Simulation summary

- monoclinic In$_{3}$AlN$_{3}$As (Pm), biaxially strained by +2.4% in the (100) plane, cell otherwise fixed: r2SCAN average nearest-neighbor distance 2.122 Å, min. As–1NN distance 2.421 Å, longest As–neighbour distance in the first coordination sphere 2.616 Å
- orthorhombic SrCa$_{2}$Cr$_{3}$Ni$_{3}$P$_{6}$ (F222), at 6 GPa: PBEsol atomic volume 14.3 Å3/atom
- hexagonal YPd$_{2}$Tl$_{3}$ (P6/mmm): PBEsol C$_{33}$ 156.6 GPa, C$_{44}$ 37.46 GPa, polycrystalline Poisson's ratio ν (Hill average) 0.345, aggregate compressional wave velocity V$_{P}$ 3.358 km s⁻¹, S-wave velocity of the polycrystalline material 1.632 km s⁻¹, Debye temperature (elastic) 194.3 K
- TaB12 (Fm-3m): LDA ΔE$_{f}$ -0.01 eV atom⁻¹
- tetragonal CoIn$_{3}$ (P4$_{2}$/mnm), +1.5% uniaxial strain parallel to [110]: PET-OMat-S (machine-learned potential) atomic volume 21.3 Å3/atom [experimental value: unstrained CoIn3 (P42/mnm): volume = 20.68 Å³/atom (diffraction)]
- monoclinic C$_{4}$H$_{6}$O$_{4}$ (P2$_{1}$/c): r²SCAN+D3(BJ) atomic volume 9.1 Å3/atom [experimental value: volume = 9.49 Å³/atom (100 K, diffraction)]
- tetragonal ScMnGa (P4/nmm): SevenNet-l3i5 (machine-learned potential) (remark: without LO-TO splitting) highest phonon wavenumber at q = 0 (without LO–TO splitting) 261 cm-1
- trigonal Ni$_{2}$AgIn$_{2}$ (P3m1): PBEsol (remark: without LO-TO splitting) highest phonon wavenumber at q = 0 (without LO–TO splitting) 236 cm-1
- Ruddlesden–Popper Sr$_{3}$V$_{2}$O$_{7}$ (I4/mmm): r2SCAN D(E) averaged from about 0.4 eV below to about 0.4 eV above E$_{F}$ 0.329 states/eV per atom, spin polarization P close to the Fermi level 92.69 %, maximum spin magnetic moment on a single atom 1.009 Bohr magnetons
- Ba2IrAuCd4 (Amm2): LDA D(E) averaged from about 0.2 eV below to about 0.2 eV above E$_{F}$ 0.493 states/eV per atom
- Sr4Ca4Mg3Ag (P1): vdW-DF-C09 D(E) averaged from about 0.4 eV below to about 0.4 eV above E$_{F}$ 1.008 states/eV per atom
- tetragonal Ga$_{4}$NPAs$_{2}$ (I$\bar{4}$2m): PET-OMAD-S (machine-learned potential) ΔE$_{f}$ -0.23 eV atom⁻¹